Computed values

- WSi2 (#225): DFT (LDA) electronic density of states near the Fermi level (within about 0.2 eV) 0.781 states/eV per atom
- CeIr2P2 (P4/nmm): DFT-PBEsol (remark: doubtful) electronic density of states near the Fermi level (within about 0.2 eV) 0.683 states/eV per atom
- NdAlGe (#109): WC electronic density of states near the Fermi level (within about 0.2 eV) 5.053 states/eV per atom, spin polarisation near the Fermi level 93.61 %, maximum local spin moment 3.263 μ_B; vs experiment: ordered moment = 3.03 μB (tetragonal LaPtSi type, for Nd, 1.5 K, single crystal neutron diffraction)
- BiVSe4 (Cm): DFT (LDA) electronic density of states near the Fermi level (within about 0.2 eV) 0.456 states/eV per atom
- Mn2SbPSe6 (#146), (0001) plane strained biaxially by +1.2%: rVV10 electronic density of states near the Fermi level (within about 0.2 eV) 0.360 states/eV per atom, spin polarisation near the Fermi level 91.01 %, maximum local spin moment 3.800 μ_B, energy difference ΔE with respect to the unstrained lattice 1.910 meV per atom, mean biaxial stress (tension positive) 1.040 GPa
- Li2CuGe (#216), using the Li2AuGe cell parameters: DFT-PBE electronic density of states near the Fermi level (within about 0.2 eV) 0.301 states/eV per atom, ⟨v_F⟩ 8.506 10⁵ m/s, Drude plasma energy ħω_p averaged over directions 6.224 eV, direction-averaged ρλ 11.20 10⁻¹⁶ Ω m²
- IrPt (#164): DFT-PBE electronic density of states near the Fermi level (within about 0.2 eV) 1.490 states/eV per atom
- Li2CrSe2 (P-4m2): r2SCAN+rVV10 electronic density of states near the Fermi level (within about 0.2 eV) 0.386 states/eV per atom, spin polarisation near the Fermi level 100 %, maximum local spin moment 3.769 μ_B
- Ti5CN4 (#166), using the Hf5CN4 cell parameters: DFT (LDA) electronic density of states near the Fermi level (within about 0.2 eV) 0.496 states/eV per atom
- Pt5Co4Pd (P4/m): DFT (LDA) electronic density of states near the Fermi level (within about 0.2 eV) 1.492 states/eV per atom, spin polarisation near the Fermi level -49.67 %, maximum local spin moment 1.759 μ_B
- LiNiO2 (#12), (100) plane strained biaxially by +3%: DFT-PBEsol electronic density of states near the Fermi level (within about 0.2 eV) 0.548 states/eV per atom, ⟨v_F⟩ 1.613 10⁵ m/s, spin polarisation near the Fermi level 99.65 %, maximum local spin moment 0.739 μ_B, mean biaxial stress (tension positive) 5.351 GPa
- Hf2TiNb2N5 (#71), (010) plane strained biaxially by +2.25%: LDA (VWN) electronic density of states near the Fermi level (within about 0.2 eV) 0.436 states/eV per atom